Calculated properties

Compound & Symmetry & Case & Method & Remark & Result & experiment \\
\hline
PbAl$_{2}$ZrO$_{6}$ & R32 & - & r2SCANh & - & calculated band gap 3.3 eV & - \\
Bi2In2As3Br3 & - & sheet & HSE06@PBE & doubtful & electron affinity 4.9 eV & - \\
NaI & Fm-3m & at 0.5 GPa & GW (G₀W₀@PBE) & - & calculated band gap 5.6 eV & NaI (Fm-3m) at ambient pressure: band gap = 5.9 eV (300 K, Tl-activated scintillator) \\
SnSi$_{2}$ & P3m1 & - & GFN1-xTB (tight binding) & - & shear modulus (Hill average) 30.26 GPa; Young's modulus (Hill average) 78.89 GPa; elastic constant C11 107.9 GPa; elastic constant C12 42.51 GPa; elastic constant C13 42.29 GPa; elastic constant C33 135.1 GPa & - \\
LiAu$_{3}$ & Pm$\bar{3}$m & - & SevenNet-l3i5 (machine-learned potential) & - & formation energy -0.4 eV/atom & - \\
hcp Zn & - & - & DFT (PBE) & - & volume 15 Å³/atom & volume = 15.21 Å³/atom (diffraction) \\
TiMoN$_{2}$ & P6$_{3}$/mmc & under biaxial strain of +1% in the (0001) plane & DFT-LDA & - & strain normal to the (0001) plane -0.470 % & - \\
Y$_{2}$PbTiO$_{6}$ & R32 & - & DFT (PBEsol) & - & volume 15 Å³/atom & - \\
Ba2BiSbS6 & Fm-3m & - & DFT (PBEsol) & doubtful: it includes the strain energy of another functional's geometry & formation energy -0.9 eV/atom & - \\
ZrSi$_{5}$C$_{2}$Ge$_{4}$ & Pm & - & optB88-vdW & - & volume 18 Å³/atom & - \\
Hf3Zr & Pmm2 & +2.4% biaxial strain in the (010) plane & WC & - & density of states within about 0.2 eV of the Fermi level 0.809 states/eV per atom; mean Fermi velocity 3.432 10⁵ m/s & - \\
Li2TaNbO6 & R3 & -1% biaxial strain in the (0001) plane & DFT (PBEsol) & - & hole mass (harmonic mean over directions) 1.742 m_e; energy relative to the unstrained cell 2.615 meV/atom; mean in-plane stress, positive in tension -3.378 GPa & - \\